Calculated properties

formula & space group & theory & result & measured \\
\hline
tetragonal BiOBr & P4/nmm & r²SCAN+D4 & net magnetic moment μ 0.00 μB per atom & - \\
surface with H2P–Si(O)–Si–H dimers under +0.5% strain & - & VASP (PBE, half hole) & core-level shift (CLS) of O 1s -1.71 eV; Si 2p CLS (left atom) 0.58 eV & - \\
orthorhombic HfNF & Pmmn, orthorhombic & HSE & calculated direct gap Eg^dir 3.46 eV & - \\
tetragonal CsPb2Cl5 & I4/mcm & r²SCAN & r2SCAN electronic dielectric constant 3.79 & - \\
trigonal Cs3Sb2Cl9 & P-3m1, trigonal & r²SCAN+rVV10 & calculated band gap 2.44 eV & optical gap = 3.09 eV (powder) \\
Pt3Ga3Ge4 & Im-3m & r²SCAN & cell volume per atom 17.1 Å3/atom & - \\
Mg2In & P-62m & r²SCAN & E_f -0.13 eV atom⁻¹ & - \\
Be-doped BP (10^18 cm⁻³) grown at 1100 °C with an anion share of 1 & - & our DFT code (r²SCAN) & common logarithm of the number of holes per cubic centimeter 17.82; acceptor depth 0.0727 eV; log10 dopant solubility [cm^-3] 18.22; supersaturation expressed as a chemical potential difference -0.0663 eV & - \\
Th3Ni4 & Immm & GGA-PBE & density 10.84 g/cm3; E_hull (compound itself excluded from the hull) -2 meV/atom; cohesion energy 5.87 eV atom⁻¹; DOS at EF 0.81 per eV per atom & - \\
2H-MoS2 & P63/mmc, hexagonal & r²SCAN+D4 & Fröhlich αh 0.010; large hole polaron binding energy 0.500 meV; static relative permittivity εs entering the polaron model 11.7; mean longitudinal optical phonon energy ħω_LO 50 meV & - \\
4H-SiC, doped with 10^17 cm⁻³ B, grown at 1425 °C with anion share 0.8 & - & our DFT code (r²SCAN) & common logarithm of the number of holes per cubic centimeter 16.69; supersaturation expressed as a chemical potential difference -0.711 eV & - \\
trigonal YAl3C3 & P-31m, trigonal & r²SCAN & calculated direct gap Eg^dir 0.82 eV & - \\